Simulation summary

Q: What does r2SCAN meta-GGA give for Bi$_{Nb}$ in A15 Nb$_3$Au (1 in 24)?
A: The near-Fermi-level density of states (DOS, window half-width ≈ 0.4 eV) is 1.023 states/eV per atom.

Q: What does HISS give for neutral Ta$_{i}$ in Ta$_2$Ni$_5$ (No. 15) (28-atom cell)?
A: The near-Fermi-level density of states (DOS, window half-width ≈ 0.4 eV) is 0.405 states/eV per atom.

Task: estimate the r2SCAN+rVV10 result for MnIr7 (I4/mmm).
Answer: near-Fermi-level density of states (DOS, window half-width ≈ 0.4 eV) 0.880 states/eV per atom and highest spin magnetic moment among all atomic sites 3.672 Bohr magnetons

Q: What does HSE06 hybrid DFT give for Mo$_{Fe}$ in FeIr$_3$ (No. 221) (25% Mo)?
A: The near-Fermi-level density of states (DOS, window half-width ≈ 0.4 eV) is 0.507 states/eV per atom, the degree of spin polarisation around E$_F$ is 13.73 %, the total spin moment m$_s$ of the cell is 12.87 Bohr magnetons and the highest spin magnetic moment among all atomic sites is 3.698 Bohr magnetons.

Q: What does r2SCAN meta-GGA give for a neutral La vacancy (next to 12 Al, 1 La and 3 Sr) in SrLa3Al8 (Cm) (36-atom cell)?
A: The near-Fermi-level density of states (DOS, window half-width ≈ 0.4 eV) is 0.513 states/eV per atom.

Q: What does r2SCAN+D3(BJ) give for F$_{S}$ (site 1 of 3) in TaMoS$_3$Se (No. 8) (1 in 18)?
A: The near-Fermi-level density of states (DOS, window half-width ≈ 0.4 eV) is 0.429 states/eV per atom.

Task: estimate the optPBE-vdW result for La4Pt6ZnHgSn8 (I-42m).
Answer: near-Fermi-level density of states (DOS, window half-width ≈ 0.4 eV) 0.448 states/eV per atom

Q: What does HSE06 hybrid DFT give for P$_{Sn}$ (next to 2 Ge and 2 Sn) in SnGe$_3$ (No. 2) (1 in 8)?
A: The near-Fermi-level density of states (DOS, window half-width ≈ 0.4 eV) is 0.141 states/eV per atom.

Task: estimate the GGA-PBEsol result for Ti substituting for Ta in TaNbCo3Cu (R3m) (1 in 4).
Answer: near-Fermi-level density of states (DOS, window half-width ≈ 0.4 eV) 1.348 states/eV per atom

Q: What does GGA-PBEsol give for neutral Al$_{i}$ in Zn$_{13}$Al$_2$ (No. 166) (30-atom cell)?
A: The near-Fermi-level density of states (DOS, window half-width ≈ 0.4 eV) is 0.244 states/eV per atom.

Q: What does HISS give for Hf substituting for Ti in TiRu3RhAl3 (P4mm) (1 in 4)?
A: The near-Fermi-level density of states (DOS, window half-width ≈ 0.4 eV) is 0.280 states/eV per atom.

Q: What does TASK give for Ni$_{12}$AlSi$_3$ (No. 123)?
A: The near-Fermi-level density of states (DOS, window half-width ≈ 0.4 eV) is 0.780 states/eV per atom.

Task: estimate the HSE06 hybrid DFT result for neutral Al$_{i}$ in RuPt$_2$CuAl$_2$ (No. 115) (24-atom cell).
Answer: near-Fermi-level density of states (DOS, window half-width ≈ 0.4 eV) 0.401 states/eV per atom

Q: What does rVV10 give for Cl substituting for Se (site 3 of 3) in Ta2PdSe6 (C2/m) (1 in 30)?
A: The near-Fermi-level density of states (DOS, window half-width ≈ 0.4 eV) is 0.207 states/eV per atom.

Task: estimate the vdW-DF3-opt1 result for SrAu$_3$Ge (No. 12) (remark: doubtful: the average over energy may be far from the value at the Fermi level itself, and can even change the other way).
Answer: near-Fermi-level density of states (DOS, window half-width ≈ 0.4 eV) 0.376 states/eV per atom

Q: What does LDA+SOC give for Heusler MnCo$_2$Ge?
A: The near-Fermi-level density of states (DOS, window half-width ≈ 0.4 eV) is 0.543 states/eV per atom, the highest spin magnetic moment among all atomic sites is 2.924 Bohr magnetons and the maximum absolute local orbital moment is 0.031 Bohr magnetons.
Measurements on MnCo2Ge (Fm-3m) find an ordered moment of 3.25 μB (for Mn, XMCD).

Q: What does optPBE-vdW give for neutral In$_{i}$ in LaAu$_3$In$_4$ (No. 123) (32-atom cell)?
A: The near-Fermi-level density of states (DOS, window half-width ≈ 0.4 eV) is 0.379 states/eV per atom.

Task: estimate the BEEF-vdW result for neutral Ni$_{Ge}$ in SrNi$_2$Ge (No. 194) (32-atom cell).
Answer: near-Fermi-level density of states (DOS, window half-width ≈ 0.4 eV) 0.656 states/eV per atom

Task: estimate the HSE06 hybrid DFT result for F$_{B}$ in La$_3$Rh$_9$B$_2$Sb (No. 164) (1 in 4).
Answer: near-Fermi-level density of states (DOS, window half-width ≈ 0.4 eV) 0.479 states/eV per atom

Q: What does vdW-DF2 give for La$_2$HfRh$_4$Ge$_3$ (No. 115)?
A: The near-Fermi-level density of states (DOS, window half-width ≈ 0.4 eV) is 0.609 states/eV per atom.

Q: What does optB88-vdW give for Mo$_{Zr}$ (8-fold site) in Zr$_5$Si$_3$N (No. 193) (1 in 20)?
A: The near-Fermi-level density of states (DOS, window half-width ≈ 0.4 eV) is 0.408 states/eV per atom.

Q: What does GGA-PBEsol give for Li$_{Ga}$ in MAX-phase Mo$_2$GaC (1 in 8)?
A: The near-Fermi-level density of states (DOS, window half-width ≈ 0.4 eV) is 0.547 states/eV per atom.

Q: What does r2SCAN meta-GGA give for Pt$_2$Pd$_8$Bi (No. 2)?
A: The near-Fermi-level density of states (DOS, window half-width ≈ 0.4 eV) is 1.169 states/eV per atom.

Task: estimate the optB86b-vdW result for MoPt$_2$Si$_3$ (No. 26).
Answer: near-Fermi-level density of states (DOS, window half-width ≈ 0.4 eV) 0.226 states/eV per atom